First-principles data

1. Cd3SeTe2 (space group P-3m1, #164), at a pressure of 1 GPa: WC theoretical band gap 0.0 eV
2. WMoS2Te2 (space group P3m1, #156), under biaxial strain of +4.5% in the (0001) plane: PBE+D3(BJ) (remark: doubtful: the gap is so narrow that the bands may be crossed or inverted) theoretical band gap 0.1 eV
3. Li2SnN2 (space group P-3m1, #164), [0001] axis strained uniaxially by +1.5%: PBE theoretical band gap 2.0 eV
4. WCoGe (space group P-62m, #189): PBE theoretical band gap 0.0 eV
5. SbFeO2F2 (space group C2/c): HSE06 theoretical band gap 2.3 eV
6. RuBiO3 (space group Pm-3m, #221): HSE06 theoretical band gap 0.0 eV
7. CdBr2 (space group R-3m), on the lattice of CdCl2: r²SCAN+D3(BJ) theoretical band gap 3.5 eV [measured: unstrained CdBr2 (R-3m): band gap = 4.5 eV]
8. InSc2AlN4 (space group P-4m2, #115), under biaxial strain of +0.75% in the (001) plane: r²SCAN0 (remark: doubtful: the k-points may have missed a band edge, or a crossing of bands) theoretical band gap 4.0 eV
9. Pb2ZrHfO6 (space group R3m, #160): HSE06@PBE theoretical band gap 4.1 eV
10. Zn2CdPbO4 (space group P4mm, #99): r²SCAN+rVV10 (remark: doubtful: so small a gap may close between the k-points) theoretical band gap 0.0 eV
11. LaRhGe3 (space group I4mm, #107), (110) plane strained biaxially by +2.4%, remaining dimensions unchanged: PBEsol theoretical band gap 0.0 eV [measured: unstrained LaRhGe3 (I4mm): band gap = 0 eV (a metal, no gap)]
12. NaLiV2O6 (space group C2/c, #15), under biaxial strain of -2% in the (001) plane: PBEsol theoretical band gap 3.1 eV
13. BVO4 (space group I-4, #82): PBE theoretical band gap 2.9 eV
14. WMoO6 (space group Amm2), +1.2% shear strain between [100] and [010]: HSE06@PBE theoretical band gap 2.9 eV
15. M-YTaO4 (space group C2/c): LDA theoretical band gap 4.0 eV [measured: optical gap = 5.0 eV (single crystal, absorption edge from Tauc plots of polarized transmittance)]
16. CoZn3O4 (space group Pm, #6): LDA theoretical band gap 0.0 eV